Computed values

compound, space group, system, functional, E_f [eV per atom], experiment
BSb, F-43m, -, r²SCAN, 0.30, -
EuCdGeSe₄, "Ama2, no. 40", -, r²SCAN+D4, -1.04, -
γ-InSe, "R3m, no. 160", -, SCAN, -0.63, formation enthalpy -118 kJ/mol (at 298 K)
trigonal Mg₃Bi₂, -, -, RPBE, -0.21, formation enthalpy -36.5 kcal/mol
K₂SiO₃, "P2₁/c, no. 14", -, "PET-OMATPES (a learned potential that was trained on r²SCAN), at its own relaxed structure and not DFT's", -2.55, K2SiO3 (phase not stated): formation enthalpy -1545.1 kJ/mol (298 K)
K₂Sn₂S₅, "C2/c, no. 15", -, PBEsol, -0.78, -
Bi₂Fe₄O₉, "Pbam, no. 55", -, RPBE, -1.16, -
Ca₃Fe₂Si₃O₁₂ garnet, -, -, r²SCAN+rVV10, -2.94, "formation enthalpy -1376.8 kcal/mol, or -2.9852 eV/atom (andradite)"
Fe2B2O5, P-1, -, r²SCAN+U, -2.16, -
danburite (CaSi₂B₂O₈), -, -, HSE06, -2.88, -
witherite (BaCO₃), "Pnma, no. 62", -, MS2, -2.32, "formation enthalpy -1219 kJ/mol (witherite, 298 K)"
A15 Nb₃Pb, -, with r2SCAN cell and atomic positions, RPA, 0.00, formation enthalpy -41.6 kJ/mol (high-temperature direct synthesis calorimetry)
B₆O, "R3̄m, no. 166", -, r²SCAN0, -0.77, -
CsErZnTe3, Cmcm, -, rev-vdW-DF2, -1.10, -
Rb₂CO₃, "P2₁/c, no. 14", -, r²SCAN, -1.88, formation enthalpy -1136 kJ/mol (298 K)
K₃Ta₂AsSe₁₁, "Cc, no. 9", -, r²SCAN+D4, -0.84, -